Simulation summary

Within PET-OMAD-S (machine-learned potential), orthorhombic HfN$_3$Zr$_2$ in Cmcm (remark: without LO-TO splitting) is found to have a highest optical phonon frequency at Γ of 529 1/cm.
tetragonal CoHfSi$_2$V in I$\bar{4}$m2 was studied in SevenNet-0 (machine-learned potential) (remark: without LO-TO splitting), where its highest optical phonon frequency at Γ equals 478 1/cm.
As measured, unstrained CSi (3-layer polytype, F-43m) has a highest zone-centre phonon of 795 cm⁻¹ (Raman). Within DFT (PBE), 4H-CSi ((0001) in-plane biaxial strain of +4.5%, no out-of-plane cell relaxation) (remark: without LO-TO splitting) is found to have a highest optical phonon frequency at Γ of 847 1/cm.
orthorhombic Nb$_2$O$_8$SiZr in Pmm2 was studied in PET-OMat-S (machine-learned potential) (remark: without LO-TO splitting), where its highest optical phonon frequency at Γ equals 669 1/cm.
rhombohedral CSi$_3$ in R3m was studied in DFT (PBE) (remark: without LO-TO splitting), where its highest optical phonon frequency at Γ equals 701 1/cm.
Within MACE-MPA-0 (machine-learned potential), rhombohedral GePbSeTe in R3m (remark: without LO-TO splitting) is found to have a highest optical phonon frequency at Γ of 156 1/cm.
Within PET-OMat-S+D3(BJ) (machine-learned potential), trigonal C$_2$SiZr in P3m1 (remark: without LO-TO splitting) is found to have a highest optical phonon frequency at Γ of 869 1/cm.
Within PET-OMat-S (machine-learned potential), monoclinic CrN$_4$Ti$_2$Zr in P2/m (remark: without LO-TO splitting) is found to have a highest optical phonon frequency at Γ of 614 1/cm.
When O2Si (P42/mnm) is measured, the highest zone-centre phonon is 966.2 cm⁻¹ (Raman). Within DFT (PBE), fluorite-type O$_2$Si (remark: without LO-TO splitting) is found to have a highest optical phonon frequency at Γ of 602 1/cm.
Within PET-MAD-S 1.6 (machine-learned potential), tetragonal AgCl$_2$Li in I4$_1$/amd (remark: without LO-TO splitting) is found to have a highest optical phonon frequency at Γ of 270 1/cm.
orthorhombic Al$_{12}$CuRu in Amm2 (pressure: 5 GPa) was studied in DFT (PBEsol) (remark: without LO-TO splitting), where its highest optical phonon frequency at Γ equals 453 1/cm.
Within GFN1-xTB (tight binding), tetragonal ordered Sn$_{0.25}$Si$_{0.25}$Ge$_{0.5}$ in P$\bar{4}$m2 (uniaxial [001] strain of +3.6%, laterally clamped) (remark: without LO-TO splitting) is found to have a highest optical phonon frequency at Γ of 303 1/cm.